Simulation summary

Q: What does r2SCAN meta-GGA give for a KLaTiO4(100) slab in P4/nmm (7.6-Å-thick slab)?
A: The ionization energy is 4.76 eV.

Task: estimate the GGA-PBE result for a β-trigermanium tetranitride(0001) slab in P63/m (7.7-Å-thick slab).
Answer: ionization energy 5.73 eV

Q: What does GGA-PBE give for the (11-20) surface of CdHgSTe in P3m1 (8.9 Å film)?
A: The ionization energy is 5.53 eV.

Q: What does PBE+D3 give for an ordered GaP0.8As0.2(010) slab in Cm (7.8-Å-thick slab)?
A: The ionization energy is 5.29 eV.

Task: estimate the DFT-LDA result for a 2D sheet of germanium(II) sulfide.
Answer: ionization energy 4.67 eV

Q: What does GGA-PBEsol give for a ScGaO3(100) slab in C2/m (6.3-Å-thick slab)?
A: The ionization energy is 6.66 eV.

Q: What does HSE06 hybrid DFT give for a 2D sheet of AlB2N3?
A: The ionization energy is 6.22 eV.

Q: What does r²SCAN+rVV10 give for a 2D sheet of ZrSnS4 in P2/m (5-layer slab)?
A: The ionization energy is 6.83 eV.

Task: estimate the DFT-LDA result for a 2D sheet of GeBiSbTe4 in R3m (2-layer slab).
Answer: ionization energy 4.80 eV

Q: What does MS2 give for a rock-salt tin(II) selenide(001) slab in Fm-3m (11.9-Å-thick slab)?
A: The ionization energy is 4.07 eV.
Experiment gives SnSe (orthorhombic (GeS-type, Pnma)) an ionisation energy of 4.92 eV ((100) face, XPS secondary cut-off).

Task: estimate the HSE06@PBE result for an α-caesium chloride(110) slab (17.2-Å-thick slab).
Answer: ionization energy 6.44 eV
In experiments on CsCl (Pm-3m), the ionisation energy is 7.71 eV (photoelectric threshold).

Q: What does PBE+D4 give for an ordered Ga0.6Al0.4P(010) slab in Cm (7.7-Å-thick slab)?
A: The ionization energy is 5.52 eV.

Q: What does GGA-PBEsol give for the (10-10) surface of Sc2InN3 in P-3m1 (14.0 Å film)?
A: The ionization energy is 3.74 eV.

Q: What does AM05 give for the (101) surface of rutile TiO2 in P42/mnm (7.4 Å film)?
A: The ionization energy is 6.26 eV.
Measurements on TiO2 (P42/mnm) find an ionisation energy of 7.36 eV (single crystal, (001) face, photoelectron spectroscopy).

Q: What does revPBE give for the (11-20) surface of CdPbSSe in R3m (8.1 Å film)?
A: The ionization energy is 4.75 eV.

Task: estimate the DFT-LDA result for an ordered Ge0.5Si0.5O2(110) slab in C2221 (15.2-Å-thick slab).
Answer: ionization energy 8.56 eV